Calculated properties

Compound	Symmetry	Case	Functional	Result	lab value
LaAuAs	No. 109	-	SevenNet-l3i5 (machine-learned potential)	lowest optical phonon frequency at Γ (imaginary shown as negative) -40.41 1/cm	-
Rh₂In₃	No. 164	-	PBEsol	bulk modulus K 132 GPa	-
Zr₂NbC₂N	No. 164	-	r2SCAN	volume 12.1 Å³ per atom	-
MgZrCo	No. 63	under 9 GPa pressure	vdW-DF3-opt1	electronic density of states near the Fermi level (within about 0.2 eV) 0.677 states/eV per atom	-
rhombohedral BaTiO₃	-	under 8 GPa pressure	PET-OMAD-S (machine-learned potential)	bulk modulus K 162 GPa	BaTiO3 (rhombohedral perovskite, R3m): bulk modulus = 124 GPa (175 K, high-pressure neutron powder diffraction)
ReSi	P213	-	r2SCAN	lowest optical phonon frequency at Γ (imaginary shown as negative) 132.6 1/cm	-
MgHg2Zn3S6	P3m1	-	PBEsol	hole conductivity effective mass (directional harmonic mean) 0.391 mₑ; G_VRH 22.36 GPa; VRH Young's modulus 60.29 GPa; elastic modulus C11 93.96 GPa; elastic modulus C12 51.36 GPa	-
double perovskite Ba₂YSbO₆	No. 225	-	B3PW91	volume 15.0 Å³ per atom	-